Computed values

crystal; symmetry; case; method; result; expt.
F3LiV; R-3; -4.5% biaxial strain in (0001), no Poisson relaxation; PBEsol; "largest atomic spin magnetic moment 1.631 μB; mean in-plane stress σ∥ (positive = tensile) -7.232 GPa"; -
TiCr2Ge6; C222; -4.5% biaxial strain in the (001) plane; r2SCAN; largest atomic spin magnetic moment 2.099 μB; -
CrCuO6Si2; C222; -; PBE+U; largest atomic spin magnetic moment 3.080 μB; -
CrCuO2; C2/m; pressure: 20 GPa; RPBE; largest atomic spin magnetic moment 2.450 μB; CrCuO2 (R-3m) at ambient pressure: ordered moment = 2.8 μB (single crystal, for Cr, 5 K, neutron diffraction)
CuMnO4P; Cmcm; -; r2SCAN; largest atomic spin magnetic moment 4.580 μB; -
high-temperature clinopyroxene CrLiO6Si2; -; antiferromagnetic order between adjacent (001) planes; AM05; largest atomic spin magnetic moment 2.670 μB; CrLiO6Si2 (monoclinic pyroxene, low-temperature, P21/c): ordered moment = 2.06 μB (powder, for Cr, neutron diffraction)
Cl6MnSn; R3; (0001) biaxial strain, ε = +1%; r2SCAN; largest atomic spin magnetic moment 4.409 μB; -
Ba3CrMn2O9; R3m; -; PBE+U; largest atomic spin magnetic moment 3.080 μB; -
Hf3VO8; Immm; -; PBEsol; largest atomic spin magnetic moment 0.981 μB; -
AsLiMn; P4/nmm; -; PBEsol; largest atomic spin magnetic moment 3.343 μB; ordered moment = 3.72 μB (for Mn, at 1.6 K, by neutron diffraction, on a powder)
Cr4O9Sr; Pmmn; -; r2SCAN; largest atomic spin magnetic moment 2.180 μB; -
CrKSe2; R-3m; -; PBE; largest atomic spin magnetic moment 3.036 μB; -
AgCrO2; C2/m; -; optB88-vdW; largest atomic spin magnetic moment 2.557 μB; -
Fe7La4Si6; Im-3m; -; PBE; largest atomic spin magnetic moment 2.740 μB; -
Br3CrIn; P21/c; -; r2SCAN+rVV10; largest atomic spin magnetic moment 3.785 μB; -
V2Fe12Ni9B6; Fm-3m; -; PBE; largest atomic spin magnetic moment 1.710 μB; -